Simulation summary

## Sr5Cu2O8 in P4/mnc
r²SCANh results
calculated band-gap energy: 2.56 eV

## MgTiN2 in R-3m
r²SCAN with the gap of HSE06, with independent particles results
film extinction coefficient at 248 nm: 0.69
Re(ñ) of the film at 248 nm: 2.46

## Mg3CdTe4 in P-43m
r²SCAN+rVV10 results
formation energy from the elements: -0.90 eV/atom

## K2BiVO6 in P2_12_12_1
r2SCAN meta-GGA results
volumetric mass density: 4.26 g/cm3
signed distance to the hull of all other phases (positive above): 42 meV atom⁻¹
cohesion energy: 4.46 eV/atom

## BaPbAl4O8 in Pm
r2SCAN meta-GGA results
high-frequency dielectric constant ε∞ (r2SCAN): 3.20

## Ga6ON5 in P3m1
DFT (PBEsol) results
atomic volume: 11.7 Å^3/atom

## La2Cu2In in P4/mbm
r2SCAN meta-GGA results
logarithmic average phonon frequency ω_log in r2SCAN: 8.0 meV
defect-free London length λL: 77 nm
ξ0 (clean limit, r2SCAN): 139 nm
superconducting gap variation over the Fermi surface (r2SCAN): 23 %
λ⟨ω²⟩ (r2SCAN): 69 meV²

## Ba2LaGaTe3Se2 in Ima2
r²SCAN with the gap of HSE06, with independent particles results
film extinction coefficient at 248 nm: 1.96
Re(ñ) of the film at 248 nm: 2.81

## TlBi in P2_1/m
r2SCAN meta-GGA results
formation energy from the elements: 0.01 eV/atom

## RbPbF3 in R3c
r2SCAN meta-GGA results
shear modulus: 6 GPa
elastic modulus: 17 GPa

## PbTe in P6_3/mmc
r2SCAN meta-GGA results
formation energy from the elements: -0.49 eV/atom
observed: PbTe (Fm-3m): formation enthalpy = -69.1 kJ/mol

## Fe2MnSi in Fm-3m, (110) surface
r2SCAN meta-GGA results
work function φ: 4.71 eV

## CaCuTeF in P4/nmm
r2SCAN meta-GGA results
shear modulus: 16 GPa
elastic modulus: 43 GPa

## InAs2Se6 (22-1) surface in C2/c
r²SCAN+rVV10 results
specific surface energy: 0.22 J m⁻²

## HoTm6S8 in Fm-3m
r²SCAN, quasi-harmonic to first order results
direction-averaged linear expansion coefficient αL(300 K) computed with the r2SCAN functional: 10.2 ×10⁻⁶ K⁻¹
mean αL (r²SCAN, 300–1000 K): 10.8 ×10⁻⁶ K⁻¹
r2SCAN Grüneisen parameter γ at 300 K: 1.55
(∂P/∂T)_V at 300 K (r2SCAN): 2.82 MPa/K

## tetragonal perovskite TiSnO3 in P4mm
r²SCAN+U results
calculated smallest direct band-gap energy Eg,dir: 2.52 eV

## orthorhombic Sr2VO4
r²SCAN+U results
incompressibility: 77 GPa
observed: Sr2VO4 (I4/mmm): bulk modulus = 135 GPa (powder, Vinet fit)

## ErHg3 in P6_3/mmc
r2SCAN meta-GGA results
ħω_p (r²SCAN): 5.52 eV
r2SCAN square-wire resistivity ρ (w = 8 nm, T = 300 K): 39.1 μΩ·cm
phonon contribution to the resistivity at 77 K (Ziman formula, r2SCAN meta-GGA): 5.78 μΩ·cm
Drude relaxation time at 300 K: 6.5 fs
r2SCAN phonon-limited TCR at 300 K: 0.338 % per K
resistivity anisotropy ρ_max/ρ_min (r2SCAN): 1.03

## TlZn2AuTe4 in I-42m
r2SCAN meta-GGA results
formation energy from the elements: -0.32 eV/atom

## Zn3Al in R-3m
G₀W₀@r²SCAN results
G0W0 electron lifetime at 2 eV: 15.2 fs
λ_IMFP of electrons at an energy of 2 eV (G0W0): 18.0 nm
λ_IMFP of electrons at an energy of 5 eV (G0W0): 5.0 nm
G0W0 quasiparticle lifetime of holes 2 eV below the Fermi level: 10.9 fs
hole IMFP at 2 eV (G0W0): 12.9 nm

## SrPb4Se5 in I4/m, temperature: 600, bands: hse06, carriers: holes, doping: 19
r²SCAN's bands fitted to HSE06's (with spin-orbit coupling) results
bandgap of the input band structure (HSE06 with SOC): 1.02 eV

## half-Heusler HfIrSb, gap: HSE06, wavelength: 262, period: 100, width: 30, height: 150
Meep, on r²SCAN+rVV10 with the gap of HSE06 results
wire-grid polarizer extinction ratio at 262 nm: 42.0 dB
wire-grid transmission for the passed polarisation at 262 nm: 45 %

## AlTiB2O6 in C2/c
r²SCAN+U results
remark: the magnetic order is undecided
magnetic moment: 0.10 Bohr magnetons per atom

## Ca2ReC2 in Pnma
r2SCAN meta-GGA results
magnetic moment: 0.00 Bohr magnetons per atom

## Nb6V3O11 in C2/m
r²SCAN+U results
atomic volume: 11.7 Å^3/atom

## Bi5O5ICl4 in P4/ncc
r²SCAN+rVV10 results
calculated band-gap energy: 2.81 eV

## Ti3W2ReSi12 in P2
r2SCAN meta-GGA results
incompressibility: 193 GPa

## Bi2Ti2O7 in P21
r²SCANh results
calculated smallest direct band-gap energy Eg,dir: 3.73 eV
calculated band gap including spin-orbit coupling: 3.58 eV
volumetric mass density: 7.42 g/cm3
signed distance to the hull of all other phases (positive above): 20 meV atom⁻¹
observed: Bi2Ti2O7 (Fd-3m): band gap = 3.0 eV; Bi2Ti2O7 (pyrochlore, Fd-3m): band gap = 2.8 eV (approximate)

## WZ GaAs
HSE06 hybrid DFT results
calculated smallest direct band-gap energy Eg,dir: 1.44 eV
observed: GaAs (F-43m): band gap = 1.42 eV (298 K, direct)

## PbRe2O6 in R-3m
r²SCAN+rVV10 results
ωp,max: 4.90 eV
ωp,max/ωp,mid: 5.3

## FeGa3 (111) surface in P4_2/mnm, no spin
r2SCAN meta-GGA results
work function φ: 4.32 eV

## Ge2Po3O10 in P-1
HSE06 hybrid DFT results
calculated band-gap energy: 3.65 eV